{"formula": "V₂O₅", "sg": "I4/mmm", "xc": "PBEsol", "DOS near E_F (about ±0.2 eV) [states/eV per atom]": 0.291}
{"formula": "Mg₃ZnO₄", "sg": "R3̄m", "case": "uniaxial strain ∥ [0001]: -0.5%", "xc": "PBE", "remark": "doubtful", "axial stress under uniaxial loading (tensile positive) [GPa]": -1.135}
{"formula": "Ag₄CuInSn₂", "sg": "Pm", "case": "(010) plane strained biaxially by -1%", "xc": "r2SCAN", "cell volume per atom [Å^3/atom]": 19.3}
{"formula": "Li₂TaNbO₆", "sg": "P4/m", "case": "P = 4 GPa", "xc": "PBEsol", "cell volume per atom [Å^3/atom]": 11.0}
{"formula": "Bi₃AsSe₆", "case": "atomically thin sheet, uniaxial Δa/a_0 = +4.8%, with a the shortest lattice vector", "xc": "PBE", "transverse in-plane strain ε_trans [%]": -1.335}
{"formula": "Li4Cl3Br", "sg": "P4/mmm", "xc": "PBEsol", "calculated band gap [eV]": 3.27}
{"formula": "NbCrSi", "sg": "P-62m", "xc": "r2SCAN", "DOS near E_F (about ±0.2 eV) [states/eV per atom]": 0.476}
{"formula": "zinc-blende InN", "xc": "PBE", "bulk modulus K [GPa]": 121, "expt.": "InN (P63mc): bulk modulus = 125.5 GPa (powder, x-ray diffraction in a diamond-anvil cell)"}